Simulation summary

compound; space group; method; result; experimental value
yttrium oxyselenide (Y2O2Se); #164; AFQMC on the volume (with the RPA's size correction); "auxiliary-field QMC bulk modulus B 124.4 GPa; V_0 (AFQMC) 17.10 Å^3/atom; relative change in cell volume on going from DFT to auxiliary-field QMC -1.2 %"; -
scheelite-type calcium molybdate; -; AFQMC on the volume (with the RPA's size correction and r²SCAN's curve); "auxiliary-field QMC bulk modulus B 79.1 GPa; V_0 (AFQMC) 12.94 Å^3/atom"; bulk modulus = 83 GPa, volume = 12.99 Å³/atom (298 K, diffraction)
GaZnAgS3; #8; AFQMC on the volume (with the RPA's size correction); "auxiliary-field QMC bulk modulus B 68.8 GPa; V_0 (AFQMC) 20.84 Å^3/atom; relative change in cell volume on going from DFT to auxiliary-field QMC 1.2 %"; -
AgSrP; #194; AFQMC on the volume (with the RPA's size correction); "auxiliary-field QMC bulk modulus B 60.3 GPa; V_0 (AFQMC) 23.01 Å^3/atom; relative change in cell volume on going from DFT to auxiliary-field QMC 0.3 %"; volume = 23.09 Å³/atom (diffraction)